Formula & Space group & Functional & Calculated band-gap energy [eV] & experimental value \\
\hline
C6H7ClO3 & Pnma & HSE06 & 4.03 & - \\
VNICl3 & P-1 & HSE06 & 2.37 & - \\
LaAu₄Ge₂ & #136 & r2SCAN & 0.00 & - \\
CsPdP₄O₁₂ & #4 & r2SCAN & 1.31 & - \\
Li6CuF12 & R-3 & HSE06 & 0.06 & - \\
Li₄CeP₂ & #166 & HSE06 & 0.00 & - \\
ordered Sr₀.₇₅Ca₀.₂₅Br₂ & #166 & HSE06 & 5.47 & - \\
SnBF₄ & #14 & HSE06 & 0.00 & - \\
Tl2Sn3S6 & C2/m & HSE06 & 0.00 & - \\
wurtzite BeS & #186 & HSE06 & 4.65 & BeS (F-43m): band gap 5.5 eV \\
C₄H₆O₂N₂ & #7 & HSE06 & 6.48 & - \\
Ca₃Sn₂ & #96 & HSE06 & 0.49 & - \\
Sc₆PTe₅ & #12 & HSE06 & 0.00 & - \\
Sr8SnBi5 & I-4 & r²SCAN+rVV10 & 0.00 & - \\
YBO2Se & Cmc21 & GW (G0W0@r²SCAN) & 4.30 & band gap 3.45 eV (optical) \\
ZnCoSi₂O₆ & #61 & r²SCAN+U & 3.73 & - \\
K₂OsCdH₆ & #164 & HSE06 & 3.19 & - \\
TlCuPO₄ & #15 & r²SCAN+U & 2.05 & - \\
MgTiPd₂Bi₂ & #122 & HSE06 & 0.21 & - \\
Cs₂AgAlCl₆ & #164 & HSE06 & 4.92 & - \\
HfFeRuGa & #119 & r2SCAN & 0.00 & - \\
BaYAgTe3 & P21/m & HSE06 & 1.22 & - \\
Cu₁₁Al₉ & #12 & r2SCAN & 0.00 & - \\
type-II clathrate Si & - & HSE06 & 1.98 & Si (cubic, Fd-3m): band gap 1.12 eV (298 K) \\